Computed values

Y6WO12 [#148] | DFT-LDA | calculated smallest direct gap: 3.265 eV
Be2CdZn2S5 [#160], 12 GPa | DFT (r2SCAN) | lattice constant a: 3.546 Å | lattice constant c: 45.14 Å | density: 4.271 g/cm³ | mean distance to the nearest neighbour: 2.136 Å | shortest distance from Be to its first shell of neighbours: 2.007 Å | longest distance from Be to its first shell of neighbours: 2.129 Å
AgSn2 [I4/mcm] | DFT (PBEsol) (remark: without LO-TO splitting) | highest zone-center phonon: 165 cm-1
Nowotny–Juza lithium zinc arsenide | M11 | calculated band gap: 5.64 eV [measured: band gap = 1.51 eV (300 K, optical absorption edge)]